{"formula": "tetragonal PbHg₂SeTe₂", "sg": "I4/mmm", "xc": "HISS", "calculated energy band gap [eV]": 0.00}
{"formula": "ZrB12", "sg": "Fm-3m", "xc": "r2SCAN-L", "electronic density of states near the Fermi level (within about 0.4 eV) [states/eV per atom]": 0.101}
{"formula": "cubic BaGeBr₆", "sg": "Fm-3m", "xc": "DFT (PBEsol)", "bulk modulus [GPa]": 19}
{"formula": "rhombohedral CdTiCl₆", "sg": "R-3", "xc": "DFT (PBEsol)", "calculated energy band gap [eV]": 1.78}
{"formula": "monoclinic ZrSn₂S₄Se₂", "sg": "C2/m", "case": "+3% biaxial strain in the (001) plane", "xc": "r2SCAN0", "calculated direct band gap [eV]": 1.919}
{"formula": "monoclinic Li₂Sn₃GeTe₆", "sg": "C2/m", "xc": "PET-OMAD-S (machine-learned potential)", "Hill shear modulus [GPa]": 24.84, "Young's modulus (Voigt–Reuss–Hill average) [GPa]": 62.49, "νH": 0.258, "longitudinal sound speed in the polycrystalline material [km s⁻¹]": 3.495, "vt (polycrystal) [km s⁻¹]": 1.996, "Debye temperature ΘD from the average sound velocity [K]": 220.6}
{"formula": "FeAg12In3", "sg": "P4/mmm", "xc": "DFT (PBEsol)", "electronic density of states near the Fermi level (within about 0.4 eV) [states/eV per atom]": 0.472, "electron spin polarization in an energy window around EF [%]": -39.65, "maximum site-projected spin moment [Bohr magnetons]": 3.033}
{"formula": "tetragonal Mo₄CrMn₃", "sg": "P4/mmm", "xc": "DFT-LDA", "electronic density of states near the Fermi level (within about 0.2 eV) [states/eV per atom]": 1.385, "electron spin polarization in an energy window around EF [%]": 47.38, "maximum site-projected spin moment [Bohr magnetons]": 1.284}
{"formula": "L10 VRh", "case": "+2% uniaxial strain along [100]", "xc": "PET-OMat-S (machine-learned potential)", "volume per atom [Å3/atom]": 13.8, "lab value": "unstrained VRh (P4/mmm): volume = 13.58 Å³/atom (diffraction)"}
{"formula": "tetragonal BaScSiF", "sg": "P4/nmm", "xc": "PET-MAD-S 1.6 (machine-learned potential)", "volume per atom [Å3/atom]": 25.5}
{"formula": "Ga4AlP3As2", "sg": "Imm2", "xc": "DFT (PBEsol)", "remark": "doubtful", "electron effective mass [m_0]": 0.34}
{"formula": "orthorhombic Rh₄CuAl₃", "sg": "Pmmm", "case": "at 1.5 GPa", "xc": "r2SCAN meta-GGA", "volume per atom [Å3/atom]": 13.0}